DFT results

At the rVV10 level, GaN (P63/mmc) shows a wavenumber of the lowest-lying optical phonon at the Brillouin zone centre (negative if imaginary) of 33.41 cm-1.
At the r2SCAN meta-GGA level, ordered SrZr₀.₅Ti₀.₅O₃ (Pmm2) shows an electron effective mass m* of 1.94 m₀.
At the DFT (PBEsol) level, wurtzite AlSb (P63mc) (-2.25% biaxial strain in the (10-10) plane) (remark: without LO-TO splitting) shows a highest-frequency Γ mode without LO–TO splitting of 334 cm-1. Measurements on unstrained AlSb (F-43m) find a highest zone-centre phonon of 319 cm⁻¹ (infrared reststrahlen reflectivity).
According to GLLB-SC, a sheet of ordered Hf₀.₅Zr₀.₅Se₂ (remark: doubtful) has an electron effective mass m* of 0.33 m₀.
At the DFT-LDA level, chalcopyrite lithium indium diselenide shows an electron effective mass m* of 0.20 m₀.
According to r2SCAN meta-GGA, EuBi3 (P4/mmm) (-1.5% biaxial strain in the (001) plane) has a net magnetization of 0.0 Bohr magnetons per atom.
At the PET-OMAD-S+D3(BJ) (machine-learned potential) level, ordered MgS₀.₅Se₀.₅ (R3m) shows a total-energy difference E − E(ordered P-4m2) of 2.039 meV per atom.
According to r2SCAN meta-GGA, Cd₂ZnS₂Se (I-4m2) ((001)-plane biaxial strain: +1%) has a wavenumber of the lowest-lying optical phonon at the Brillouin zone centre (negative if imaginary) of 43.59 cm-1.
According to PET-MAD-S 1.6 (machine-learned potential), intermetallic Sn₃In (Pm-3m) has an atomic volume of 27 A^3/atom.
According to DFT (PBE), Cs2AuInBr6 (Fm-3m) has an atomic volume of 35 A^3/atom.
According to DFT (PBE), a sheet of MgO has a highest zone-center phonon frequency of the computed cell of 635.2 cm-1.
According to PBE+D3(BJ), Hg₂Sb₂Te₅ (P-3m1) ((0001)-plane biaxial strain: -2%) has a lattice strain perpendicular to the (0001) planes of 2.778 %.
According to HSE06 hybrid DFT, ordered Hg₀.₅Zn₀.₅Se₀.₅Te₀.₅ (R3m) has a calculated direct gap E_g,dir of 0.281 eV.
According to WC, silver gallium sulfide (AgGaS₂) (Pmn2₁) (remark: doubtful: it includes the strain energy of another functional's geometry) has an enthalpy of formation of -0.4 eV/atom. Measurements on AgGaS2 (I-42d) find a formation enthalpy of -302.8 kJ/mol (298 K, EMF).
According to DFT (PBE), SrCu₂O₃ (strontium copper oxide) (Cmmm) (-3% (001) biaxial strain, out-of-plane dimension fixed) has a mean distance to the closest neighbouring atom of 1.987 Å, a minimum first-shell distance around Cu of 1.858 Å and a longest Cu–neighbour distance in the first coordination sphere of 1.931 Å.
According to rigid-ion Morse (force field), K2NiF4-type dicalcium silicate has an atomic volume of 11 A^3/atom. Experiment gives Ca2SiO4 (P21/c) a volume of 12.38 Å³/atom (diffraction).
According to r2SCAN meta-GGA, zincblende gallium antimonide (F-43m) has a melting point of 1083 K. As measured, it has a melting point of 712 °C (cubic).
At the TPSS level, CoZnO₂ (cobalt zinc oxide) (P3m1) (remark: not the ground state) shows a net magnetization of 0.7 Bohr magnetons per atom.
According to r2SCAN meta-GGA, ZnAl (Pm-3m) (remark: doubtful: it includes the strain energy of another functional's geometry) has an E − E(Cm) of 116.9 meV per atom.
According to DFT (PBE), Tl₂BiSbTe₄ (C2/m) (ε_[100] = +1.5%, uniaxial) has an atomic volume of 35 A^3/atom.
According to DFT (PBEsol), Mn2Sb (P4/nmm) (spins alternating (100) planes) has an atomic volume of 15 A^3/atom. As measured, Mn2Sb (P4/nmm) has a volume of 18.17 Å³/atom (diffraction).
At the rigid-ion Morse (force field) level, ordered Sn₀.₅Ge₀.₂₅Si₀.₂₅O₂ (Pmmm) ((100)-plane biaxial strain: -1%) shows a strain energy of 2.974 meV per atom and an average of the two in-plane principal stresses (tension taken as positive) of -4.643 GPa.
At the MACE-MPA-0 (machine-learned potential) level, C16 Zr₂Ni ((001)-plane biaxial strain: +1.6%) shows an atomic volume of 19 A^3/atom. When unstrained Zr2Ni (I4/mcm) is measured, the volume is 18.32 Å³/atom (diffraction).
According to r2SCAN meta-GGA, ordered Hg₀.₅Zn₀.₅Se (P3m1) has an atomic volume of 26 A^3/atom.